Computed values

## TiV3O8 (space group P2/m), at 5 GPa
PET-OMat-S (machine-learned potential) results
atomic volume: 10.2 Å3/atom

## Na2Cd3Te4 (space group P-43m, #215)
PBE+D3(BJ) results
atomic volume: 33.0 Å3/atom

## Ge4Si3C (space group P3m1, #156)
MS2 results
atomic volume: 19.0 Å3/atom

## LiHgP (space group F-43m), +2% biaxial strain in the (111) plane
r2SCAN+D3(BJ) results
atomic volume: 19.1 Å3/atom

## SnSSe (space group I2_12_12_1, #24)
DFT (PBE) results
atomic volume: 32.7 Å3/atom

## Co2Ni2Cu (space group R-3m, #166)
DFT (PBEsol) results
atomic volume: 10.6 Å3/atom

## Ta2NbP3 (space group P-62m, #189), under an applied pressure of 4 GPa
DFT (PBEsol) results
atomic volume: 17.1 Å3/atom

## TaZrTi2Si4 (space group Pmmm, #47)
DFT (PBEsol) results
atomic volume: 15.4 Å3/atom

## Mg3Li2Au (space group P-3m1), -0.75% biaxial strain in the (10-10) plane
RPBE results
atomic volume: 18.8 Å3/atom

## CoNiSi4 (space group R-3m, #166)
DFT (PBEsol) results
atomic volume: 12.6 Å3/atom

## ordered MgGe0.5Si0.5O3 (space group R3, #146), -0.5% equibiaxial strain in (0001)
rigid-ion Morse (force field) results
atomic volume: 9.5 Å3/atom

## Al4N3P (space group P3m1)
r2SCAN+D3(BJ) results
remark: doubtful: the cell may not be fully relaxed
atomic volume: 17.5 Å3/atom

## wurtzite GaSb (space group P63mc), started as wurtzite
DFT (PBEsol) results
atomic volume: 28.5 Å3/atom

## VCu6Sn6 (space group Cmmm, #65)
DFT (PBE) results
atomic volume: 18.3 Å3/atom

## MoTiSe2Te2 (space group P3m1, #156)
rev-vdW-DF2 results
atomic volume: 23.6 Å3/atom

## ReMoO6 (space group Imma, #74), under an applied pressure of 4.5 GPa
DFT (PBEsol) results
atomic volume: 13.2 Å3/atom

## NiAs2O6 (space group P-31m, #162)
PET-OMat-S (machine-learned potential) results
atomic volume: 10.2 Å3/atom

## WSiC2 (space group P3m1), -1% uniaxial strain along [11-20]
DFT (PBEsol) results
atomic volume: 11.4 Å3/atom

## Nb3V3S8 (space group Pm, #6), +1.2% equibiaxial strain in (100)
DFT (PBEsol) results
atomic volume: 17.7 Å3/atom

## D022 TaAl3, uniaxial strain ∥ [001]: +1%
vdW-DF-C09 results
atomic volume: 15.9 Å3/atom
observed: unstrained TaAl3 (I4/mmm): volume = 15.75 Å³/atom (293 K, diffraction)

## Nb4Cr4CN3 (space group Amm2)
rSCAN results
atomic volume: 11.3 Å3/atom

## GeSiN2O (space group Cm)
DFT (PBEsol) results
atomic volume: 12.8 Å3/atom

## SiO2 (space group P1, #1)
BKS (force field) results
atomic volume: 17.6 Å3/atom
observed: volume = 14.74 Å³/atom (diffraction)

## FeCoPtNi (space group Pmmm, #47), uniaxial strain ∥ [010]: -1.5%
DFT (PBEsol) results
atomic volume: 12.0 Å3/atom